Calculated properties

1. orthorhombic CsPbBr3 (Pnma): HSE06 calculated E<sub>g</sub>^dir 3.869 eV
2. CdBr2, sheet, +2% uniaxial strain in its plane, at right angles to a shortest lattice vector, other dimensions held: HSE06 calculated bandgap energy 4.23 eV
3. Ta2O5 (Pbam), +2% uniaxial strain along [100], other dimensions held: r²SCAN average electron effective mass 0.73 m_e
4. CaLa<sub>2</sub>HfO<sub>6</sub> (#187): B3PW91 strong-absorption edge at α = 10 × 10⁴ cm⁻¹ 6.292 eV, 589 nm reflectivity 10.39 %, refractive index at a wavelength of 589 nm 1.951, k (589 nm) 0.001, refractive index at a wavelength of 193 nm 2.510, k (193 nm) 0.181
5. BaCaTi<sub>2</sub>O<sub>6</sub> (#25), lattice parameters set to BaSrTi<sub>2</sub>O<sub>6</sub> values: HSE06 mean nearest-neighbour (NN) spacing 2.012 Å, mean bond length between the Ca site and its 12 nearest neighbours 2.794 Å
6. Ta<sub>4</sub>SnC<sub>2</sub>As (#187), +1.6% isotropic strain within the (0001) plane: r²SCAN near-Fermi-level density of states (DOS, window half-width ≈ 0.2 eV) 0.323 states/eV per atom, energy difference ΔE with respect to the unstrained lattice 5.806 meV per atom, mean in-plane normal stress in the tension-positive convention 4.262 GPa
7. chalcopyrite AgAlS<sub>2</sub> (#122), [110]–[001] shear strain: +1.5%: PBEsol+D3(BJ) (remark: doubtful) hole effective mass m<sub>h</sub>* harmonically averaged over directions 1.198 m_e
8. MoPt (#51), +0.5% [100] uniaxial strain: r²SCAN atomic volume 15.2 Å³ per atom
9. Sr<sub>2</sub>RhPtSi<sub>2</sub> (#115), lattice parameters set to Sr<sub>2</sub>RhCoSi<sub>2</sub> values: GGA-PBEsol near-Fermi-level density of states (DOS, window half-width ≈ 0.2 eV) 0.349 states/eV per atom
10. Pt<sub>5</sub>Ag<sub>4</sub> (#139): LAK near-Fermi-level density of states (DOS, window half-width ≈ 0.2 eV) 0.481 states/eV per atom
11. BeO (P42/mnm), +2% biaxial strain in the (100) plane: r²SCAN atomic volume 7.3 Å³ per atom; vs measured: unstrained BeO (P42/mnm): volume = 6.97 Å³/atom (diffraction)
12. Ca<sub>2</sub>NiN<sub>2</sub> (#12), +0.5% [010] uniaxial strain: PBEsol+DMFT maximum PM-phase persistent d-shell moment 0.051 Bohr magnetons, maximum equal-time d-shell moment 1.043 Bohr magnetons